Computed values

1. 1T-platinum diselenide in #164, at 1.5 GPa: PBE+D3(BJ) (remark: without LO-TO splitting) top zone-centre optical mode 218 cm^-1
2. BaPbH4 in P-6m2: LDA electronic DOS in a window of about ±0.2 eV centered on the Fermi energy 0.051 states/eV per atom
3. Fe₃Ni₂ in #69: PBEsol net magnetization 1.66 Bohr magnetons per atom; vs experiment: Fe0.6Ni0.4 (alloy, Fm-3m): saturation moment per atom 1.673 μB (5 K, SQUID magnetometry)
4. GaAl3O6 in Pm, +2.4% biaxial strain in the (001) plane: PBEsol computed smallest valence-to-conduction band gap at the same k-point 2.954 eV; vs experiment: GaAl3O6 (alloy, R-3c): band gap 7.88 eV (film, XPS energy-loss onset)